Simulation summary

crystal & symmetry & system & experiment & functional & formation energy [eV per atom] \\
\hline
ordered Hg0.25Cd0.75Se & C2/m, No. 12 & - & - & r²SCAN+rVV10 & -0.50 \\
Ca6HgSI6Cl6 & R-3 & - & - & DFT-r2SCAN & -2.04 \\
K2HfB6O12 & R-3, No. 148 & - & - & DFT-r2SCAN & -2.76 \\
HBO2 & R3, No. 146 & - & HBO2 (phase not stated): formation enthalpy -794.25 kJ/mol (298.15 K) & DFT-PBEsol & -1.97 \\
Nb3B2N & Cmmm, No. 65 & - & - & DFT-r2SCAN & -0.93 \\
PdGaAl & F-43m, No. 216 & - & - & DFT-r2SCAN & -0.54 \\
LaAuOF2 & Pnma, No. 62 & - & - & DFT-r2SCAN & -2.83 \\
SbAs & P63mc, No. 186 & - & - & r²SCAN+rVV10 & 0.09 \\
Nb2MoAu2 & I4/mmm & - & - & DFT-r2SCAN & -0.18 \\
NbBe & Cmcm, No. 63 & - & - & DFT-r2SCAN & -0.15 \\
BiO2 & P42/mnm, No. 136 & - & - & DFT-r2SCAN & -1.00 \\
Tl2CaZrS4 & C2/c, No. 15 & - & - & DFT-r2SCAN & -1.50 \\
Ti2GeC MAX phase & - & - & - & DFT-PBEsol & -0.90 \\
KPd3IrTe5 & R3m & - & - & r²SCAN+rVV10 & -0.42 \\
K2Bi2Ta2WO12 & Pc, No. 7 & no spin & - & DFT-r2SCAN & -2.40 \\
CdF2·2H2O & C2/m, No. 12 & - & - & r²SCAN+D4 & -1.53 \\
SmPaP2 & R-3m, No. 166 & - & - & DFT-r2SCAN & -1.63 \\
PrSn3 & Pm-3m, No. 221 & - & formation enthalpy -55.94 kcal/mol, or -0.6064 eV/atom (AuCu3 type, 298 K, DTA) & DFT-PBEsol & -0.56 \\
Nb2CN & P63/mmc, No. 194 & - & - & DFT-r2SCAN & -0.92 \\
PbSeO3 & P21/m & - & formation enthalpy -537.6 kJ/mol (monoclinic, 298 K) & r²SCAN+rVV10 & -1.16 \\
antiperovskite K3OBr & - & - & - & vdW-DF-cx & -1.41 \\
Ga2HfS4Cl2 & P-3m1, No. 164 & - & - & r²SCAN+rVV10 & -1.32 \\
B33 ZrPd & - & - & ZrPd (Cm): formation enthalpy -122.6 kJ/mol (high-temperature mixing calorimetry at 1400 K) & DFT-PBEsol & -0.67 \\
CdHSI & Pmn21, No. 31 & - & - & vdW-DF3-opt2 & -0.42 \\